Simulation summary

1. KBiSTe (R3m): DD-PBE0 theoretical band gap 2.06 eV
2. Sc2InGaO6 (P-3m1): QSGW theoretical band gap 4.95 eV
3. TiVNi (I4mm), on the lattice of TiNbNi: r2SCAN theoretical band gap 0.00 eV
4. CsYHgBr6 (P312), at 1 GPa: evGW0@r²SCAN theoretical band gap 4.34 eV
5. NiCu4 (C2/m): HSE06 theoretical band gap 0.00 eV; vs measured: Cu0.8Ni0.2 (alloy): band gap = 0 eV (metallic, no gap)
6. Sc2NbPt6Ni3 (C2/m): vdW-DF-cx theoretical band gap 0.00 eV
7. TiRhAs (F-43m): AM05 theoretical band gap 0.79 eV
8. Mg5Pt3 (Cmmm): HISS (remark: doubtful: it relaxed to a cell whose proportions differ from the given one's by over 8%) theoretical band gap 0.00 eV
9. W3Mo3SnGe (R3): LDA+SOC theoretical band gap 0.00 eV
10. Pb3Sn2S4Se (R3m): HISS theoretical band gap 0.49 eV
11. VIr5 (P4/mmm): HSE06 theoretical band gap 0.00 eV
12. BaSrCdCl6 (Imm2): r2SCAN theoretical band gap 3.43 eV
13. PdPt7In4 (P-1): HSE06 theoretical band gap 0.00 eV
14. In3BN3P (P3m1), -2% biaxial strain in the (11-20) plane: optB88-vdW theoretical band gap 0.00 eV
15. Mo8NbW (P-1), on the lattice of Mo8CrW: PBEsol theoretical band gap 0.00 eV
16. GaAl3N4 (P3m1), +2.4% uniaxial strain along [0001]: HSE06 theoretical band gap 4.45 eV; vs measured: GaAl3N4 (alloy, P63mc): band gap = 5.2 eV (film, doped, 295 K, photoluminescence)
17. BaO (F-43m): HSE06 theoretical band gap 3.55 eV; vs measured: BaO (rocksalt, Fm-3m): band gap = 4.0 eV
18. Zr3Pd (Pm-3n): HSE12s+SOC theoretical band gap 0.00 eV
19. Be2Mg2STe3 (Pmm2): HISS theoretical band gap 2.66 eV
20. Sc4In2C (I4/mmm), on the lattice of Sc4In2O: HSE06 theoretical band gap 0.00 eV
21. Sn2HfGeN4 (Cm), +3% uniaxial strain along [010], other dimensions held: RS-DDH theoretical band gap 1.96 eV
22. InAl2As3 (Imm2), -1.2% biaxial strain in the (001) plane: HSE06 theoretical band gap 1.96 eV
23. rock salt ZnO (Fm-3m): HSE06 theoretical band gap 2.71 eV; vs measured: ZnO (phase not stated): band gap = 3.37 eV (intrinsic ZnO)
24. ScBr2I (C2/m): HSE06 theoretical band gap 0.63 eV